Simulation summary

formula & space group & functional & volume per atom [Å³/atom] & measured \\
\hline
Ag1 In1 Li2 & F-43m, No. 216 & SevenNet-l3i5 (machine-learned potential) & 18 & volume 17.74 Å³/atom (diffraction) \\
As1 Bi1 Ga1 In1 & R3m, No. 160 & LDA & 29 & - \\
η2-AlCu & C2/m & MACE-MPA-0 (machine-learned potential) & 14 & volume 14.03 Å³/atom (diffraction) \\
rock-salt HfC & Fm-3m & PBE & 12 & - \\